Computed values

crystal; symmetry; system; measured; functional; remark; mean atomic volume [Å³ per atom]
Sc5AlN6; C2/m; -; -; DFT-PBEsol; -; 10.7
LiMnNi4O8; I-4m2; -; -; PBE+U; -; 10.2
Dy3CoAlS7; P63; -; -; DFT-PBE; -; 20.1
GeHgSTe; P4/mmm; -; -; RPBE; -; 25.9
ScVGe4; F222; biaxial ε_∥ = -0.5%, (010) plane; -; PET-OMat-S (machine-learned potential); -; 16.5
Al2NP; R3m; -0.75% uniaxial strain parallel to [0001]; -; DFT (LDA); -; 14.6
Hf2Al3C4; P63/mmc; -; -; DFT-PBEsol; -; 11.6
Sn4Se3S; Pm-3m; -; -; DFT-r2SCAN; -; 26.3
HfNb3Si4; Pmm2; -; -; PET-OMAD-S (machine-learned potential); -; 16.1
CaMn2SbBi; P3m1; -1.6% uniaxial strain along [11-20]; -; PET-OMat-S (machine-learned potential); -; 27.0
Al2GaBAs4; P-42m; +1.2% biaxial strain in the (001) plane; -; GFN1-xTB (tight binding); -; 20.0
Nb3TaC3Si; P3m1; -; -; DFT-r2SCAN; -; 12.5
stannite Cu2ZnSiTe4; -; -; -; PET-OMAD-S (machine-learned potential); -; 26.2
SnSiO4; C2; +2% uniaxial strain along [001]; -; DFT-PBE; -; 17.9
bcc Ti; -; -; volume 17.68 Å³/atom (298 K, diffraction); rSCAN; -; 17.1
CdHgSTe; P3m1; biaxial ε_∥ = +2%, (0001) plane; -; DFT-PBE; -; 32.4
Pb2ZrTiO6; P4mm; biaxial ε_∥ = -2.4%, (100) plane; -; DFT-PBE; -; 13.8
SrHfO3; R3m; at 20 GPa; -; DFT-PBEsol; -; 12.6
AuInS2; P3m1; -; -; AM05; -; 25.3
In4P2AsSb; R3m; -; -; GFN1-xTB (tight binding); -; 28.6
MnFeCo2; P4/mmm; -; -; DFT-PBE; -; 11.7
K3B2Nb3O12; P31m; biaxial ε_∥ = +0.8%, (0001) plane; unstrained K3B2Nb3O12 (P31m): volume 13.16 Å³/atom (diffraction); SevenNet-l3i5 (machine-learned potential); -; 14.0
WMo3S8; Imm2; -2.25% biaxial strain in the (010) plane; -; GFN1-xTB (tight binding); doubtful: it relaxed to a cell whose proportions differ from the given one's by over 8%; 16.9
Ti3Co3Si2Ge; P-6; biaxial ε_∥ = +1%, (0001) plane; -; DFT-PBEsol; -; 12.9
Li2AgBi; F-43m; +1.5% uniaxial strain along [001]; unstrained Li2AgBi (F-43m): volume 19.10 Å³/atom (diffraction); PET-OMat-S (machine-learned potential); -; 20.1
CdP2; P21/c; -; CdP2 (Pna21): volume 23.07 Å³/atom (diffraction); DFT-r2SCAN; -; 23.5
VTiSi2; Cmmm; -; -; DFT-r2SCAN; -; 13.6
Mo3W5N8; C2/m; +2.4% uniaxial strain parallel to [001]; -; DFT-PBE; -; 10.3
K2ZrO3; Pnma; -; volume 18.20 Å³/atom (diffraction); DFT-r2SCAN; -; 17.8
AuOH; Fddd; -; -; BLYP; -; 12.1
Ba2AlTaO6; Fm-3m; initial space group: Fm-3m; -; r2SCAN+D3(BJ); -; 12.6
SnGe5N8; R-3m; -; -; MACE-MPA-0 (machine-learned potential); -; 10.8